Simulation summary

1. CoIrRu in P3m1, no. 156: r²SCAN magnetic moment per atom 0.67 μB/atom
2. Hg₃Zn₄Se₃Te₄ in R3m, no. 160, (0001) biaxial strain, ε = -1%: r²SCAN lattice constant a 4.275 Å, c lattice constant 75.66 Å, ρ_calc 6.702 g/cm3, average nearest-neighbor distance 2.608 Å, shortest Se–neighbor distance in the first coordination shell 2.458 Å, longest Se–X distance (X = first-shell neighbor) 2.642 Å
3. L10 NiPt: OFR2 volume per atom 12.9 Å3/atom
4. ordered CuGa₀.₅Al₀.₅O₂ in P-3m1, no. 164, under biaxial strain of +1.6% in the (0001) plane, other dimensions fixed: PBEsol (remark: doubtful) mean in-plane normal stress in the tension-positive convention 4.955 GPa
5. MgB2GeN4 in I-42m: PET-MAD-S 1.6 (machine-learned potential) softest optical mode frequency at q = 0 (negative if unstable) 322.3 cm^-1
6. hexagonal NiSrO₃ in P6₃/mmc, no. 194, at p = 9 GPa: vdW-DF effective mass of electrons 1.29 m_e
7. CdAuKS₂ in P2/c, no. 13, with the lattice vectors of KAuCdSe₂: PBEsol calculated smallest direct gap 2.281 eV
8. Hf4ZrS9Se in P3m1: r2SCAN+D3(BJ) effective mass of electrons 0.76 m_e
9. TaNiGa in P-62m: r²SCAN volume per atom 14.1 Å3/atom
10. Ga₃Ca₃Si₂SbO₁₄ in P321, no. 150: revTPSS calculated smallest direct gap 3.989 eV
11. GaCuBeTe₃ in Cc, no. 9: HSE06 calculated bandgap energy 1.67 eV
12. Al₄In₂N₃P₃ in Cm, no. 8: LDA (remark: doubtful) N(E) within ~0.4 eV of EF 0.041 states/eV per atom
13. PtGaV₆ in Pm-3, no. 200: r²SCAN N(E) within ~0.2 eV of EF 1.157 states/eV per atom
14. Co₄Ir in C2/m, no. 12: PBEsol+DMFT calculated bandgap energy 0.00 eV
15. KLaSb in Imm2, at 6 GPa: PBEsol N(E) within ~0.2 eV of EF 0.635 states/eV per atom
16. HfBa₂STe₂Se in Immm, no. 71, (010) biaxial strain, ε = -0.8%: M11 calculated smallest direct gap 5.366 eV
17. HgSnPb₃Se₅ in R3m, no. 160: LAK (remark: doubtful: it includes the strain energy of another functional's geometry) enthalpy of formation -0.41 eV atom⁻¹
18. Sc₂LuMg₃N₃O₃ in C2/m, no. 12: HSE06 calculated bandgap energy 1.94 eV
19. TaK₃SeTe₃ in R3m, no. 160, under uniaxial strain of -0.5% in the [0001] direction: HSE06 lattice constant a 12.32 Å, c lattice constant 7.059 Å, ρ_calc 4.078 g/cm3, average nearest-neighbor distance 2.808 Å, shortest Se–neighbor distance in the first coordination shell 2.357 Å, longest Se–X distance (X = first-shell neighbor) 2.357 Å
20. Y5ScGa2O2 in Amm2, +4.5% shear strain between [010] and [100]: PET-OMAD-S (machine-learned potential) E_strain 6.516 meV per atom, shearing stress 2.377 GPa
21. Yb₂O₂S in P-3m1, no. 164, at p = 6 GPa: HSE06 (remark: doubtful) effective mass of electrons 0.61 m_e
22. C₆H₈FNSe₂ in P4₁, no. 76: HSE06+D3 calculated smallest direct gap 3.914 eV
23. Zn₅Au in P-62m, no. 189: PBEsol volume per atom 14.3 Å3/atom
24. wurtzite ZnTe in P63mc, -3% biaxial strain in the (11-20) plane: PBEsol effective mass of electrons 0.18 m_e; vs measured: unstrained ZnTe (F-43m): electron mass 0.13 m_e
25. BiSnPd in R-3m, no. 166: r2SCAN+rVV10 N(E) within ~0.2 eV of EF 0.440 states/eV per atom
26. ordered Hf₀.₅Zr₀.₅Pt₆In in I4/mmm, no. 139, (110) biaxial strain, ε = +3%: PET-MAD-S 1.6 (machine-learned potential) volume per atom 16.7 Å3/atom
27. Bi2Sb2Se3Te3 in R-3m, R-3m order with 20% unlike pairs: revTPSS (remark: doubtful: it includes the strain energy of another functional's geometry) energy relative to the R-3m ordering with 0% unlike pairs 6.391 meV per atom
28. CCl₃F₃Si in C2/m, no. 12: HSE06+D3 lattice constant a 11.88 Å, lattice constant b 9.357 Å, c lattice constant 6.330 Å, ρ_calc 1.923 g/cm3, average nearest-neighbor distance 1.669 Å, cell angle beta (conventional cell) 92.84 °; vs measured: a = 11.644, b = 9.383, c = 6.227 Å (single crystal, single-crystal X-ray diffraction, on the paper's own axes)
29. FeCo2Rh in I-4m2: r²SCAN (remark: doubtful) volume per atom 12.1 Å3/atom
30. NiCr₅S₈ in P2/m, no. 10: PET-OMat-S (machine-learned potential) volume per atom 16.3 Å3/atom
31. Cd₃BeTeS₃ in Amm2, no. 38: SCAN strong-absorption onset (α = 10 μm⁻¹) 3.149 eV, reflectance at 589 nm 21.00 %, refractive index at 589 nm 2.685, extinction coefficient k at 589 nm 0.130, refractive index at 193 nm 2.098, extinction coefficient k at 193 nm 1.868
32. Sn₃Ag₈ in C2/m, no. 12: r²SCAN enthalpy of formation 0.05 eV atom⁻¹